BaMoH6 [R-3m, No. 166] was studied in r²SCAN-L, where its net magnetic moment μ equals 0.3 μB per atom.
Mg2Pb3S3Se2 [R-3m, No. 166] was studied in LDA (VWN)+SOC, where its hole effective mass (harmonic mean over directions) equals 0.199 m_e.
BaSn2O3 [C2/c, No. 15] (at 2 GPa) was studied in MS1, where its average volume per atom equals 20 Å³/atom.
Ba6HfSn3O14 [Amm2, No. 38] was studied in MACE-MPA-0+D3(BJ) (machine-learned potential), where its ΔEf equals -2.8 eV/atom.
CoPt [P-3m1, No. 164] (+1% biaxial strain in the (0001) plane, other dimensions held) was studied in DFT (LDA) (remark: doubtful), where its MAE per atom (> 0 for easy axis) equals 0.019 meV per atom and its MAE density (easy axis if positive) equals 0.232 MJ/m³. As measured, unstrained CoPt (L1_0, P4/mmm) has a magnetic anisotropy constant of 4.9 MJ/m³ (300 K, uniaxial Ku).
Within hybrid DFT (HSE06), Ru3Ni [Cmmm, No. 65] (on the lattice of Fe3Ni) is found to have a theoretical bandgap of 0.0 eV.
Within r²SCAN+D3(BJ), VSnSe2Te2 [P2/m] (remark: not the ground state; doubtful: it relaxed to a cell whose proportions differ from the given one's by over 8%) is found to have a bulk modulus B of 28 GPa.
Within PET-OMAD-S (machine-learned potential), Hf4CN3 [C2/c, No. 15] is found to have a lowest ω_opt(Γ) (< 0 if imaginary) of 123.5 cm-1.
LuF3 [Pm-3m] (+2.4% uniaxial strain along [001]) was studied in DFT (PBEsol), where its average volume per atom equals 20 Å³/atom.
Within DD-r²SCANH, Ca2BiTaO6 [Fm-3m] is found to have a theoretical bandgap of 3.5 eV.
IrAl8 [I4/mmm, No. 139] was studied in hybrid DFT (HSE06), where its average volume per atom equals 15 Å³/atom.
Mn2Ga5 [P4/mbm] was studied in PET-OMat-S (machine-learned potential), where its average volume per atom equals 15 Å³/atom. In experiments on it, the volume is 15.19 Å³/atom (293 K, diffraction).